formula & symmetry & case & functional & remark & result & lab value \\
\hline
orthorhombic TiHfO$_{4}$ & Pmmm & under uniaxial strain of +1.5% in the [010] direction & PBE0 & - & calculated band gap 4.13 eV & TiHfO4 (orthorhombic, Pbcn): optical gap = 3.42 eV (film, annealed, indirect allowed transition, XPS Hf:Ti 0.38:0.62, optical absorption) \\
monoclinic Pb$_{3}$Ge$_{8}$C & Pm & - & revTPSS & - & formation energy 0.37 eV per atom & - \\
monoclinic Pt$_{2}$CoHfSi$_{4}$ & Pm & - & DFT-r2SCAN & - & volume 14.9 Å³ per atom & - \\
tetragonal IrLaRbO$_{4}$ & I4mm & +2% (100) biaxial strain & DFT-PBE & - & density of states within about 0.2 eV of the Fermi level 0.374 states/eV per atom; energy relative to the unstrained cell 1.487 meV/atom; mean in-plane stress, positive in tension 2.885 GPa & - \\
Li2TaNbO6 & R-3 & +3.6% biaxial strain in the (0001) plane, other dimensions held & MACE-MPA-0 (machine-learned potential) & - & energy relative to the unstrained cell 25.75 meV/atom; mean in-plane stress, positive in tension 9.360 GPa & - \\
tetragonal CrZr$_{10}$Sb$_{5}$ & I422 & - & DFT-PBEsol & - & lattice constant a 11.07 Å; lattice constant c 5.488 Å; density 7.768 g/cm³; mean distance to the nearest neighbour 2.827 Å; shortest distance from Sb to its first shell of neighbours 2.744 Å; longest distance from Sb to its first shell of neighbours 3.264 Å & - \\
Pd3Si2 & P-6m2 & - & PET-OMat-S (machine-learned potential) & without LO-TO splitting & highest zone-center phonon frequency 398 cm⁻¹ & - \\
Ga2AsCl & Pmn21 & +2% biaxial strain in the (001) plane & PET-MAD-S 1.6 (machine-learned potential) & without LO-TO splitting & highest zone-center phonon frequency 290 cm⁻¹ & - \\
O3-NaScO2 & R-3m & - & DFT (LDA) & - & volume 11.2 Å³ per atom & volume = 11.77 Å³/atom (diffraction) \\
cubic GeSi$_{7}$ & P-43m & -1.2% (001) biaxial strain & DFT-PBE & - & density 2.716 g/cm³; mean distance to the nearest neighbour 2.368 Å; shortest distance from Si to its first shell of neighbours 2.363 Å; longest distance from Si to its first shell of neighbours 2.403 Å; strain normal to the (001) plane 0.888 % & - \\
tetragonal Ag$_{3}$Li$_{2}$ & I4/mmm & +2.4% (001) biaxial strain & DFT-PBEsol & - & calculated band gap 0.00 eV & - \\
orthorhombic Cu$_{2}$NiCo & Imm2 & under uniaxial strain of +3% in the [001] direction & SevenNet-0 (machine-learned potential) & - & volume 11.4 Å³ per atom & - \\
monoclinic Al$_{2}$Ga$_{2}$P$_{3}$Sb & Pm & - & DFT (LDA) & - & calculated band gap 0.49 eV & - \\
cubic FePd$_{3}$ & Pm-3m & in the unit cell of Ni$_{3}$Fe & DFT-r2SCAN & - & net magnetic moment 1.07 μB per atom & unstrained FePd3 (Cu3Au type, Pm-3m): saturation moment per atom = 1.09 μB (0 K, ordered state) \\
rhombohedral TiBaO$_{3}$ & - & - & DFT-PBEsol & without LO-TO splitting & highest zone-center phonon frequency 519 cm⁻¹ & highest zone-centre phonon = 522 cm⁻¹ (single crystal, Raman scattering) \\
S & P3121 & - & DFT-PBEsol & - & density 2.150 g/cm³; mean distance to the nearest neighbour 2.074 Å; lattice constant a 4.416 Å; lattice constant c 4.397 Å; mean distance from the S site to its 2 nearest neighbours 2.074 Å & S (rhombic α, Fddd): density = 2.07 g/cm³ (293 K) \\
spinel Cr$_{2}$HgS$_{4}$ & - & under uniaxial strain of +1% in the [001] direction & DFT-PBEsol & - & volume 18.8 Å³ per atom & - \\
MgCdSe2 & P3m1 & - & PET-OMat-S (machine-learned potential) & - & volume 28.4 Å³ per atom & - \\
GaAl2P2As & P3m1 & - & DFT-PBE & - & formation energy -0.50 eV per atom & - \\
orthorhombic TaBiPb$_{2}$O$_{6}$ & Pmm2 & - & rev-vdW-DF2 & - & formation energy -1.85 eV per atom & - \\
TiWO5 & Amm2 & -4.5% biaxial strain in the (100) plane & DFT-PBE & - & longest distance from W to its first shell of neighbours 1.998 Å; strain normal to the (100) plane 0.607 % & - \\
orthorhombic Sn$_{2}$Ni$_{2}$Cu$_{3}$Ag & Amm2 & +1.5% (010) biaxial strain & DFT-PBE & - & longest distance from Sn to its first shell of neighbours 2.898 Å; strain normal to the (010) plane -1.625 % & - \\
rhombohedral MgO & R-3m & +1% (0001) biaxial strain & PET-MAD-S 1.6 (machine-learned potential) & - & volume 9.5 Å³ per atom & unstrained MgO (Fm-3m): volume = 9.28 Å³/atom (77 K, diffraction) \\
cubic HgNdMgNa & F-43m & under uniaxial strain of -1% in the [001] direction & SevenNet-l3i5 (machine-learned potential) & not the ground state & volume 27.1 Å³ per atom & - \\